cadmium oxide (CdO) (Pm-3m), at 12 GPa by r2SCAN-L → D(E) averaged from about 0.2 eV below to about 0.2 eV above EF 0.257 states/eV per atom, Fermi-surface average of vF 1.488 10⁵ m/s
La4Ti3O12 (R-3), at 12 GPa by DFT (PBEsol) → average volume per atom 11.3 Å3/atom [lab value: La4Ti3O12 (R-3) at ambient pressure: volume 12.33 Å³/atom (diffraction)]
HfZrS2 (Pmma) by DFT (PBEsol) → D(E) averaged from about 0.2 eV below to about 0.2 eV above EF 0.366 states/eV per atom
Mn2Ir3Ge (P6_3/mmc) by PET-OMat-S (machine-learned potential) (remark: not the ground state) → E_form -0.02 eV atom⁻¹
PbCdSTe (R3m), +1.5% biaxial strain in the (0001) plane by HSE06 hybrid DFT → theoretical minimum direct band gap 1.110 eV, strain energy Es 3.019 meV atom⁻¹, mean in-plane stress (negative in compression) 1.244 GPa
gamma-magnesium orthogermanate, at 10 GPa by DD-RSH-CAM → theoretical band-gap energy 7.74 eV [lab value: Mg2GeO4 (spinel, Fd-3m): optical gap 5.1 eV (film, spectroscopic ellipsometry)]
vanadium dioxide (VO2) (Pnma) by revTPSS → average volume per atom 16.2 Å3/atom [lab value: VO2 (P21/c): volume 9.84 Å³/atom (diffraction)]
CsTlLi2Br4 (I-42m) by SOGGA → reciprocal of the direction-averaged inverse hole effective mass 1.478 m₀, VRH shear modulus G 6.72 GPa, Hill-averaged Young's modulus 17.60 GPa, isotropic Poisson ratio (VRH) 0.310, aggregate compressional wave velocity VP 2.369 km/s